Computed values

formula	space group	system	method	remark	result	experimental value
LiScHf2O6	R3	-	TASK	-	computed Eg^dir 6.103 eV	-
Zn2SiO4-V	Imma	-3% (001) biaxial strain	rigid-ion Morse (force field)	-	energy difference ΔE with respect to the unstrained lattice 19.35 meV atom⁻¹; mean in-plane stress σ∥ (positive = tensile) -11.42 GPa	-
Ga2Al4N3P3	P3m1	-	PBEsol	-	volume 15.1 Å³ per atom	-
Cu2MgSnS2Se2	C2	-	LDA	doubtful: it includes the strain energy of another functional's geometry	ΔEf -0.59 eV per atom	-
Nb8Co4SnSb3	Cm	-1.2% (100) biaxial strain	BEEF-vdW	-	density of electronic states g(E) within roughly 0.4 eV on either side of the Fermi level 0.871 states/eV per atom	-
VO2	P21/c	-	r2SCAN	-	ΔEf -2.59 eV per atom	formation enthalpy = -2.472 eV/atom (298 K)
Pb2HgSnTeSe3	Pm	at 3 GPa	SCAN	-	density of electronic states g(E) within roughly 0.2 eV on either side of the Fermi level 0.168 states/eV per atom	-
Hf4Pd2AgAu5	I4mm	I4mm site ordering, fraction of unlike pairs = 50%	MGGAC	-	density of electronic states g(E) within roughly 0.4 eV on either side of the Fermi level 0.338 states/eV per atom	-
V2Ni2Au	P4/mbm	-	PBEsol	-	density of electronic states g(E) within roughly 0.2 eV on either side of the Fermi level 0.898 states/eV per atom	-
SrAg2Se2	C2/c	-	SevenNet-l3i5 (machine-learned potential)	-	ΔEf -0.85 eV per atom	-
Co6PdGe4	P3m1	-	MVS	-	density of electronic states g(E) within roughly 0.4 eV on either side of the Fermi level 0.997 states/eV per atom; spin polarisation in the vicinity of the Fermi level -63.09 %; largest atomic spin magnetic moment 1.899 μB	-
TaNi2	Fd-3m	-	r2SCAN	-	ΔEf -0.21 eV per atom	-
Y4PdPtN4	Cmmm	same cell size and shape as La4PdPtN4	HSE06	doubtful	computed energy band gap 0.41 eV	-
ScSH	P-6m2	-	QSGW	-	computed Eg^dir 2.263 eV	-
Hf2TiSe3Te3	P3m1	-	r2SCAN+D3(BJ)	-	volume 26.8 Å³ per atom	-
YNi3B2	P6/mmm	-	PBEsol	-	ΔEf -0.50 eV per atom	-
TiCo4Ir3	I4/mmm	P = 9 GPa	PBEsol	doubtful: it relaxed to a cell whose proportions differ from the given one's by over 8%	volume 12.0 Å³ per atom	-
Ag3Te6BrCl2	P1	-	PBEsol	-	density of electronic states g(E) within roughly 0.4 eV on either side of the Fermi level 0.250 states/eV per atom	-
9R-ZnS	R3m	-	MS2	-	CBM effective mass 0.19 m₀	ZnS (phase not stated): electron mass = 0.28 m_e (at Γ)
Sc2ZnCoGa4	Amm2	-	PBEsol	-	density of electronic states g(E) within roughly 0.2 eV on either side of the Fermi level 0.393 states/eV per atom	-
Ta8Pt	I4/mmm	-	r2SCAN	-	volumetric mass density 17.21 g/cm3; mean nearest-neighbour (NN) spacing 2.833 Å; unit-cell parameter a 9.678 Å; c lattice constant 3.383 Å; mean Ta-site bond distance (CN = 14) 3.028 Å	-
Kr	P63/mmc	-	GLLB-SC	-	computed Eg^dir 12.96 eV	Kr (Fm-3m): band gap = 11.6 eV (exciton series limit in absorption and reflection)
CTe2	P42/mnm	at 2 GPa	TASK	-	CBM effective mass 0.54 m₀	-
InGa2Sb3N6	Amm2	-	PET-OMat-S (machine-learned potential)	without LO-TO splitting	highest optical phonon frequency at Γ 669 cm-1	-